Calculated properties

[PET-OMat-S (machine-learned potential)] ScZnAlO4 (R3m, rhombohedral), uniaxial strain ε = -2.4% along [0001]: average κL at 300 K = 10.64 W/m·K, κL (⊥ c, 300 K) = 13.35 W/m·K, phonon thermal conductivity along the c-axis at 300 K = 5.237 W/m·K, mean κ_lat of the monoisotopic crystal at T = 300 K = 10.85 W/m·K
[MS-B86bl] TaRu3Al2 (P4/mmm, tetragonal), cell parameters taken from TaRu3In2: calculated electronic band gap = 0.00 eV
[PET-OMat-S (machine-learned potential)] InGa2BSb3P (Cm, monoclinic): mean atomic volume = 26.1 Å^3/atom
[optB88-vdW] ordered Mg0.5Cd0.5Pd (Fm-3m, cubic): DOS within ~0.2 eV of EF = 0.410 states/eV per atom, average Fermi velocity = 8.151 10⁵ m/s
[GAM] CaAg2Ge2 (Fmmm): DOS within ~0.4 eV of EF = 0.370 states/eV per atom
[r²SCAN] Cd5HgSe4Te2 (P3m1, trigonal), uniaxial strain ε = +3% along [11-20]: average strain perpendicular to the loading direction = -1.103 %
[DFT-LDA] MgCu4Zn2Ga (P4/mmm, tetragonal) (remark: doubtful: it includes the strain energy of another functional's geometry): formation enthalpy = -0.10 eV per atom
[PET-MAD-S 1.6+D3(BJ) (machine-learned potential)] SbNbO4 (Cmc2_1, orthorhombic), +1.6% biaxial (001) strain at constant perpendicular cell length: lowest ω_opt(Γ) (< 0 if imaginary) = 43.20 cm-1
[SevenNet-0 (machine-learned potential)] CsGeO6I (P312, trigonal): lowest ω_opt(Γ) (< 0 if imaginary) = 47.48 cm-1
[GGA-PBEsol] Ag2Pb2S3 (C2/m, monoclinic), cell parameters taken from Na2Pb2S3: lowest ω_opt(Γ) (< 0 if imaginary) = -40.76 cm-1
[r2SCAN+rVV10] tin(II) selenide (SnSe) (P3m1, trigonal): formation enthalpy = -0.38 eV per atom [experimental value: SnSe (Pnma): formation enthalpy -88.7 kJ/mol]
[SCAN] Zr3Ti2Cu (P4/mmm): calculated electronic band gap = 0.00 eV
[GGA-PBEsol] BiSeO (I4/mmm, tetragonal) (remark: doubtful: the gap is so narrow that the bands may be inverted): conduction-band effective mass = 0.25 m_e
[r²SCAN] InGa2Al2N5 (Cm, monoclinic): density = 5.365 g cm⁻³, average distance from each atom to its closest neighbor = 1.925 Å, cell parameter a = 16.76 Å, unit cell dimension b = 3.202 Å, cell parameter along the c axis = 4.532 Å, conventional unit-cell parameter β = 105.7 deg
[r2SCAN+SOC] Ag4SnSb (P4/mmm): mean atomic volume = 20.4 Å^3/atom
[r²SCAN] Mg3ZnSi2O8 (P-3m1, trigonal) (remark: without LO-TO splitting): highest Γ-point phonon frequency = 986 cm-1
[MACE-MPA-0 (machine-learned potential)] Zr3CuZn2 (P4/mmm, tetragonal): lowest ω_opt(Γ) (< 0 if imaginary) = 86.69 cm-1
[WC] SiC (P42/mnm), -0.8% biaxial strain in the (001) plane: mean atomic volume = 10.7 Å^3/atom [experimental value: unstrained SiC (R3m): volume 10.33 Å³/atom (diffraction)]
[r²SCAN] PdAlO2 (R-3m, rhombohedral): lowest ω_opt(Γ) (< 0 if imaginary) = 175.0 cm-1
[GAM] LuYO3 (P2/m, monoclinic): formation enthalpy = -3.04 eV per atom
[GAM] Al7As4Sb3 (R3m, rhombohedral): conduction-band effective mass = 0.08 m_e
[SCAN] SrAgIn (Imm2, orthorhombic): DOS within ~0.2 eV of EF = 0.531 states/eV per atom
[HISS] Ba4GeP (P4/mmm, tetragonal): C33 = 58.03 GPa, C44 = 8.60 GPa, Voigt-Reuss-Hill Poisson ratio ν_VRH = 0.297, speed of sound (longitudinal, polycrystalline) = 3.195 km s⁻¹, polycrystalline transverse sound velocity = 1.717 km s⁻¹, Debye temperature (elastic) = 166.5 K
[GGA-PBEsol] cubic boron monoarsenide (F-43m, cubic): average κL at 300 K = 1225 W/m·K, mean κ_lat of the monoisotopic crystal at T = 300 K = 1412 W/m·K [experimental value: thermal conductivity 1160 W/(m K) (zincblende, single crystal, 298 K, natural boron, highest of many spots, time-domain thermoreflectance)]